Computed values

LDA gives orthorhombic lanthanum disulfide in Immm (remark: doubtful: it includes the strain energy of another functional's geometry) a formation energy from the elements of -1.9 eV atom⁻¹. When LaS2 (phase not stated) is measured, the formation enthalpy is -156.7 kcal/mol (298 K). AM05 gives herzenbergite (tin monosulfide) (ε_biax = +2% in the (100) plane, all other strains zero) a calculated smallest valence-to-conduction band gap at the same k-point of 1.326 eV. Experimentally, unstrained SnS (orthorhombic, Pnma) has a smallest direct gap of 1.3 eV (bulk). r2SCAN+D3(BJ) gives tetragonal MgZnS2 (magnesium zinc sulfide) in I-42d (at a pressure of 4 GPa) a direction-averaged optical dielectric constant of 4.531, a n_avg (long-wavelength limit, mean over directions) of 2.129 and a n_e − n_o of 0.015. r²SCAN gives WRuIr2 in I-4m2 (on the lattice of WRuNi2) a near-Fermi-level density of states (DOS, window half-width ≈ 0.2 eV) of 0.575 states/eV per atom and a Fermi-surface average of v_F of 5.953 10⁵ m/s. HSE06 gives tetragonal FeNiSi2 (iron nickel silicide) in P4/mmm a formation energy from the elements of -0.2 eV atom⁻¹. r²SCAN gives tetragonal In-Ni-Cu compound In2NiCu in P4/mmm a product of resistivity and electron mean free path in the ab plane of 11.11 10⁻¹⁶ Ω m² and a ρ_0 × λ (∥ c) of 11.70 10⁻¹⁶ Ω m². PBEsol gives monoclinic silver diphosphide in P21/c ((100) in-plane biaxial strain of -1%) a frequency of the lowest Γ-point optical mode (negative values denote imaginary frequencies) of 56.00 cm-1, a κ_l,avg (300 K) of 1.412 W m⁻¹ K⁻¹ and an isotropic average of the lattice thermal conductivity tensor at 300 K in the absence of isotopic disorder of 1.413 W m⁻¹ K⁻¹. In the lab, unstrained AgP2 (P21/c) shows a thermal conductivity of 1.2 W/(m K) (polycrystal, 295 K, less the electrons' part, lattice part of the measured thermal conductivity). r2SCAN+rVV10 gives tetragonal LaRuGe (lanthanum ruthenium germanide) in P4/nmm an average volume per atom of 22 Å3/atom. DD-r2SCANH predicts that CuAu-ordered GaAlN2 (at a pressure of 12 GPa) has a calculated smallest valence-to-conduction band gap at the same k-point of 5.281 eV. r²SCAN gives tetragonal Pb2Zn2BiSbF2 in P4mm a frequency of the lowest Γ-point optical mode (negative values denote imaginary frequencies) of 25.24 cm-1. r2SCAN+rVV10 gives trigonal HfSnO (hafnium tin oxide) in P3m1 a formation energy from the elements of -1.7 eV atom⁻¹. r²SCAN gives tetragonal HfThI8 (hafnium thorium iodide) in I-4m2 an average volume per atom of 39 Å3/atom. PBEsol predicts that tetragonal V-Pd compound V8Pd in I4/mmm has an average volume per atom of 13 Å3/atom. PBEsol predicts that palladium (uniaxially strained by +1.2% along [110]) has a λ_ep of 0.337 and an electron MFP at 300 K of 7.560 nm. HSE06 predicts that Rb3TeF in Pm-3m has an average volume per atom of 34 Å3/atom. vdW-DF-cx gives cubic YZrF6 (yttrium zirconium fluoride) in Fm-3m a near-Fermi-level density of states (DOS, window half-width ≈ 0.2 eV) of 0.863 states/eV per atom. HSE06 predicts that tetragonal Ba4H4At3I in I4mm has a calculated E_gap of 3.6 eV. optB86b-vdW predicts that Nb6Cr in C2/m (+1% uniaxial strain along [100], other dimensions held) has a calculated E_gap of 0.0 eV. optB88-vdW predicts that triclinic Cs2InBiIBr5 in P1 has a calculated smallest valence-to-conduction band gap at the same k-point of 0.860 eV. HSE06 predicts that cubic V-Rh compound V7Rh in Im-3m (remark: doubtful: it includes the strain energy of another functional's geometry) has a formation energy from the elements of -0.2 eV atom⁻¹. r2SCAN+D3(BJ) gives Hf2GeS4Se2 in Cm (-1.5% uniaxial strain along [010], other dimensions held) a strain energy per atom of 2.382 meV per atom and a uniaxial stress σ (positive in tension) of -2.205 GPa. PBEsol predicts that monoclinic PdTe5 (palladium telluride) in P2/m has an average volume per atom of 28 Å3/atom. r2SCAN+rVV10 gives tetragonal Ta-Pd compound TaPd in P4/nmm ((001) in-plane biaxial strain of +3%) a near-Fermi-level density of states (DOS, window half-width ≈ 0.2 eV) of 0.508 states/eV per atom, a Fermi-surface average of v_F of 4.652 10⁵ m/s, a strain energy per atom of 27.70 meV per atom and a mean in-plane stress σ_∥ (positive = tensile) of 9.000 GPa. r²SCAN gives D022 TaPd3 in I4/mmm (uniaxially strained by +2.4% along [100]) (remark: without LO-TO splitting) a maximum zone-center phonon frequency (no LO-TO splitting) of 210 cm-1.